Q: What does HSE give for Li2LaAgP2 (space group P3m1, no. 156)?
A: The computed E$_g$ is 0.8 eV.

Task: estimate the HSE result for Ca2BiH (space group P4/nmm).
Answer: computed E$_g$ 0.8 eV

Q: What does HSE give for NaLi$_2$F$_3$ (space group Cmc2$_1$, no. 36)?
A: The computed E$_g$ is 8.8 eV.

Task: estimate the HSE result for Mn$_2$ZnSb$_2$ (space group P4$_2$/nmc, no. 137).
Answer: computed E$_g$ 0.8 eV

Q: What does r²SCAN give for NaMnH$_3$ (space group Pm$\bar{3}$m, no. 221)?
A: The computed E$_g$ is 0.0 eV.

Q: What does r²SCAN give for KAu$_3$Se$_2$ (space group P$\bar{3}$m1, no. 164)?
A: The computed E$_g$ is 1.5 eV.

In experiments on LiLaSiS4 (Ama2), the band gap is 3.71 eV.
Task: estimate the HSE result for LiLaSiS4 (space group Ama2).
Answer: computed E$_g$ 3.6 eV

Task: estimate the r2SCAN+rVV10 result for Na$_2$Sn$_2$O$_3$ (space group I2$_1$3, no. 199).
Answer: computed E$_g$ 0.3 eV

When AgCl (Fm-3m) is measured, the band gap is 3.0 eV.
Q: What does HSEsol give for B1 silver chloride?
A: The computed E$_g$ is 2.2 eV.

Q: What does HSEsol give for Cu$_2$MgHfTe$_4$ (space group Cmm2, no. 35)?
A: The computed E$_g$ is 0.3 eV.

As measured, BiOF (P4/nmm) has a band gap of 3.64 eV (optical gap).
Task: estimate the HSE result for bismuth oxyfluoride (space group P4$_2$/m, no. 84).
Answer: computed E$_g$ 4.3 eV

Task: estimate the DD-r2SCANH with spin-orbit coupling result for NaTaWO$_6$ (space group Ima2, no. 46).
Answer: computed E$_g$ 5.5 eV